formula, symmetry, system, expt., method, calculated bandgap [eV]
Sn₃Sb₄, "P6₃/m, no. 176", -, -, LAK, 0.00
PbCl₂, -, two-dimensional crystal, -, HSE03, 3.80
TaNbSSe3, P3m1, +3% biaxial strain in the (0001) plane, -, PBE+rVV10L, 0.00
α-cristobalite SiO₂, -, (100) plane strained biaxially by +2%, "unstrained SiO2 (amorphous, fused silica): band gap 8.7 eV", HSE06@PBE, 7.34
Ba₃SnNb₂O₉, "P3̄m1, no. 164", -, -, GGA-PBEsol, 1.12
ScNbH₂, "Pmmm, no. 47", (100) plane strained biaxially by +2.4%, -, r²SCAN, 0.00
rhombohedral KNbO₃, -, under 4 GPa, -, HSE06@PBE, 3.85
InTe, "P6̄m2, no. 187", -, "InTe (I4/mcm): band gap 0.22 eV (polycrystal, optical absorption)", PBEsol+D3(BJ), 0.26
AuIn4, Ccce, -2% biaxial strain in the (010) plane, -, GGA-PBEsol, 0.00
Hf2SiN4, Cc, on the lattice of Ge2SiN4, -, HSE06@PBE, 1.55
Ga₃NAs₂, "Imm2, no. 44", -, -, r²SCAN, 0.00
monoclinic WO₃, "P2₁/c, no. 14", -, "band gap 2.61 eV (monoclinic, powder, UV-vis diffuse reflectance)", PBE0@PBE, 3.84
Si₂GeSn, "P4̄m2, no. 115", -1% uniaxial deformation along [001], -, GW (G0W0 from PBE), 0.61
Al₄Se₃Te₃, "P2/m, no. 10", (001) plane strained biaxially by +0.75%, -, DFT-LDA, 0.00
Cd2SSe, P3m1, +1.5% biaxial strain in the (0001) plane, -, HSE06@PBE, 1.63
ZnGeN₂, "P3m1, no. 156", (0001) plane strained biaxially by +0.75%, "unstrained ZnGeN2 (Pna21): band gap 3.2 eV (powder, diffuse reflectance at room temperature)", HSE, 0.45
InGa₃Al₂Sb₆, "Cm, no. 8", -, -, SCAN, 0.00
Sc₂H₃P₃O₉, "P6₃/m, no. 176", (0001) plane strained biaxially by +1.5%, -, HSE, 6.61
Sn₂Mg₃As₂O₂, "I4/mmm, no. 139", -, -, r²SCAN, 0.00
AuCu, "Amm2, no. 38", -, -, DFT-LDA, 0.00
Ge₃N₂O₃, "Cmc2₁, no. 36", -, -, WC, 0.84
Hf₂ZrTiN₄, "Cmmm, no. 65", "+5.4% shear, axes [001] and [010]", -, WC, 0.00
Si₆C₅Ge, "Cm, no. 8", (001) plane strained biaxially by +1%, -, GGA-PBE, 0.00
BiScSeTe2, -, sheet, -, GGA-PBEsol, 0.67
WS₂, "P6₃/mmc, no. 194", -1.5% uniaxial deformation along [11̄00], "unstrained WS2 (P63/mmc): band gap 1.4 eV (bulk, indirect)", HSE06@PBE, 1.35
PdHg, "P2₁3, no. 198", -, -, revTPSS, 0.00
Te3MoO12, R-3, "+1% biaxial strain in the (0001) plane, other dimensions held", -, HSE06@PBE, 3.01
In₄PSb₃, "P4̄m2, no. 115", -, -, DFT-LDA, 0.00
Hf₂SnGeO₈, "Cmmm, no. 65", "(010) plane strained biaxially by +1.5%, remaining dimensions unchanged", -, PBE0@PBE, 4.26
BeCd4Zn3Te8, Pm, -, -, PBE0@PBE, 2.71
WSe₃, "P4̄2₁m, no. 113", "(001) plane strained biaxially by +1.6%, remaining dimensions unchanged", -, r²SCAN, 0.32
cinnabar HgTe, -, "(0001) plane strained biaxially by +2.25%, remaining dimensions unchanged", unstrained HgTe (F-43m): band gap 0.0 eV (300 K), HSE, 0.73